{"formula": "LiBiO3", "sg": "R-3c", "xc": "GGA-PBE", "energy of formation [eV/atom]": -1.19}
{"formula": "L12 AlNi3", "case": "on the lattice of MnNi3", "xc": "LDA", "calculated band gap [eV]": 0.00, "measured": "unstrained AlNi3 (Cu3Au type, Pm-3m): band gap 0 eV (a metal, no gap)"}
{"formula": "GeS", "case": "two-dimensional (2D) nanosheet", "xc": "GGA-PBEsol", "remark": "doubtful", "lattice constant b [Å]": 3.991}
{"formula": "Si2GeC", "sg": "P-4m2", "case": "+1.6% uniaxial strain along [110], other dimensions held", "xc": "LDA", "density of states within about 0.2 eV of the Fermi level [states/eV per atom]": 0.203, "mean Fermi velocity [10⁵ m/s]": 4.934, "energy relative to the unstrained cell [meV/atom]": 2.219, "uniaxial stress, positive in tension [GPa]": 3.072}
{"formula": "H3AlO3", "sg": "P212121", "case": "+2% biaxial strain in the (001) plane, other dimensions held", "xc": "PBE0@PBE", "calculated smallest direct gap [eV]": 8.075}
{"formula": "NbW2Mo", "sg": "C2/m", "case": "C2/m order with 67% unlike pairs", "xc": "GGA-PBEsol", "volume [Å³/atom]": 16.0}
{"formula": "ordered In0.75Ga0.25Te", "sg": "I422", "case": "at 1.5 GPa", "xc": "r²SCAN", "volume [Å³/atom]": 30.4}
{"formula": "Pt2Ni3Ge2Si3", "sg": "P3m1", "case": "at 12 GPa", "xc": "WC", "density of states within about 0.2 eV of the Fermi level [states/eV per atom]": 0.420}
{"formula": "Sr3Sn2O7", "sg": "Cmcm", "xc": "LDA", "remark": "doubtful: it includes the strain energy of another functional's geometry", "energy of formation [eV/atom]": -2.69}
{"formula": "VTaSe4", "sg": "P-6m2", "case": "-1.6% biaxial strain in the (0001) plane", "xc": "PBE+D3(BJ)", "strain normal to the (0001) plane [%]": 0.812}
{"formula": "cubic double perovskite ScPb2SbO6", "xc": "MACE-MPA-0 (machine-learned potential)", "energy of formation [eV/atom]": -2.01}
{"formula": "LiCuZr4Sb6", "sg": "I-42m", "xc": "GGA-PBEsol", "density of states within about 0.4 eV of the Fermi level [states/eV per atom]": 0.558}
{"formula": "Ru2Ir2Co", "sg": "R3m", "xc": "GGA-PBEsol", "calculated band gap [eV]": 0.00}
{"formula": "ordered BaZr0.5Ti0.5O3", "sg": "Amm2", "case": "+3% biaxial strain in the (001) plane", "xc": "HSE", "calculated smallest direct gap [eV]": 4.460}
{"formula": "GaAlN2", "sg": "Pmn21", "case": "+1.6% biaxial strain in the (001) plane, other dimensions held", "xc": "HSE06@PBE", "calculated band gap [eV]": 3.81}
{"formula": "BaZn2Ga2", "sg": "P4/nmm", "xc": "GGA-PBE", "energy of formation [eV/atom]": -0.33}
{"formula": "GeVCSn", "sg": "P3m1", "xc": "PET-OMat-S (machine-learned potential)", "remark": "not the ground state", "lowest optical phonon at the zone centre (negative if imaginary) [cm⁻¹]": 48.66}
{"formula": "GdGa3O6", "sg": "Cm", "xc": "MACE-MPA-0+D3(BJ) (machine-learned potential)", "shear modulus (Hill average) [GPa]": 42.47, "Young's modulus (Hill average) [GPa]": 114.7, "Poisson's ratio (Hill average)": 0.350, "longitudinal speed of sound in a polycrystal [km/s]": 5.434, "transverse speed of sound in a polycrystal [km/s]": 2.609, "elastic Debye temperature [K]": 378.3}
{"formula": "CdCl2", "sg": "R-3m", "case": "+3% biaxial strain in the (0001) plane", "xc": "PBE+D3(BJ)", "volume [Å³/atom]": 25.9, "measured": "unstrained CdCl2 (R-3m): volume 24.94 Å³/atom (diffraction)"}
{"formula": "zinc-blende InSb", "sg": "F-43m", "case": "-1.6% uniaxial strain along [111]", "xc": "RPBE", "energy relative to the unstrained cell [meV/atom]": 1.718, "uniaxial stress, positive in tension [GPa]": -0.916}
{"formula": "ZrMoN2", "sg": "R-3m", "xc": "r²SCAN", "remark": "doubtful: it includes the strain energy of another functional's geometry", "energy of formation [eV/atom]": -1.11}
{"formula": "Ta2O5", "sg": "Cmmm", "case": "+3% biaxial strain in the (001) plane, other dimensions held", "xc": "HSE06@PBE", "calculated smallest direct gap [eV]": 4.516, "measured": "unstrained Ta2O5 (Amm2): band gap 4.0 eV (powder, diffuse reflectance)"}
{"formula": "Pb3SSeTe", "sg": "P3m1", "xc": "WC", "energy of formation [eV/atom]": -0.47}
{"formula": "Ga3YN4", "sg": "Cm", "xc": "r²SCAN", "volume [Å³/atom]": 13.0}